Calculations on In1 N3 Sc2 [Immm, no. 71] (-2.4% (001) biaxial strain) with HSE06 yield a calculated Eg (direct) of 2.694 eV.
Calculations on Ge1 O6 Si2 [C2, no. 5] (+2.4% strain along [100], no Poisson relaxation) with HSE03 yield a calculated Eg (direct) of 6.489 eV.
With PBEsol, we obtain for In1 O3 Sc1 [R3c, no. 161] (+2.4% biaxial strain parallel to (0001), zero out-of-plane strain) a calculated Eg (direct) of 2.598 eV.
With HSE06@PBE, we obtain for As2 Ga4 P3 Sb1 [Cm, no. 8] a calculated Eg (direct) of 0.908 eV.
Calculations on As2 In3 P1 [I4̄m2, no. 119] with HSE06 yield a calculated Eg (direct) of 0.740 eV. When As2 In3 P1 (alloy, F-43m) is measured, the band gap is 0.7 eV (0 K, transmission edge and photoluminescence).
With GW (G₀W₀@PBE), we obtain for GeZrO4 [P-4m2] a calculated Eg (direct) of 1.811 eV.
With HSE06, we obtain for ordered Cd₀.₅Hg₀.₅Te [P3m1, no. 156] (+2% biaxial strain parallel to (0001), zero out-of-plane strain) a calculated Eg (direct) of 0.283 eV.
With HSE06, we obtain for ordered Ge₀.₃₇₅Si₀.₆₂₅ [Cmm2, no. 35] a calculated Eg (direct) of 0.982 eV.
With PBE, we obtain for Ba2Si [Fm-3m] (remark: doubtful: the gap is so narrow that the bands may be crossed or inverted) a calculated Eg (direct) of 0.035 eV.
With PBEsol, we obtain for Pb1 S1 Se1 Zn1 [P3m1, no. 156] a calculated Eg (direct) of 1.444 eV.
With rev-vdW-DF2, we obtain for a sheet of PbS a calculated Eg (direct) of 1.751 eV.
With PBEsol, we obtain for F2 I1 Na1 O2 [Cmcm, no. 63] (+2.4% (010) biaxial strain) a calculated Eg (direct) of 4.381 eV.
Calculations on O8 Sn3 Ti1 [I4̄2m, no. 121] with HSE06 yield a calculated Eg (direct) of 3.587 eV.
With HSEsol, we obtain for ε-FeSi [P2₁3, no. 198] (remark: doubtful: the step to a band edge, which was taken from another method's bands, may not hold here) a calculated Eg (direct) of 1.385 eV. When it is measured, the smallest direct gap is 0.08 eV (single crystal, 4.2 K, infrared reflectivity and THz spectroscopy).
Calculations on rutile GeO₂ with HSE06@PBE yield a calculated Eg (direct) of 3.763 eV. When it is measured, the band gap is 4.68 eV (rutile, 10 K, optical absorption).
With PBE, we obtain for Hf2TiO6 [Immm] a calculated Eg (direct) of 1.637 eV.